DFT results

C18H8N4O2 (C2/m) (at 1 GPa) was studied in vdW-DF3-opt2, where its volume equals 8.9 Å3/atom. Experimentally, C18H8N4O2 (C2/m) at ambient pressure has a volume of 10.04 Å³/atom (296 K, diffraction).
Within HSE12, Mg2Sc3MnS8 (R-3m) (at 3 GPa) is found to have a largest local magnetic moment (spin contribution) of 4.077 Bohr magnetons.
Within PBEsol, Cu2Sb-type manganese aluminum germanide (biaxially strained by -2.25% in the (001) plane) is found to have an a-axis length of 3.761 Å, a lattice parameter c of 5.912 Å, a ρ of 6.136 g/cm^3, a mean NN distance of 2.500 Å, a minimum distance from Al to its nearest neighbors of 2.518 Å and a distance from aluminum to the furthest atom in its first coordination sphere of 2.663 Å. Experiment gives unstrained MnAlGe (tetragonal, P4/nmm) a = 3.91, c = 5.943 Å (X-ray diffraction) and a density of 5.65 g/cm³.
Fe5Pt6Pd (Cmmm) (AFM, alternating (100) planes) was studied in GAM (remark: doubtful: it includes the strain energy of another functional's geometry), where its ΔE relative to the FM-initialized calculation equals 271.3 meV per Fe atom.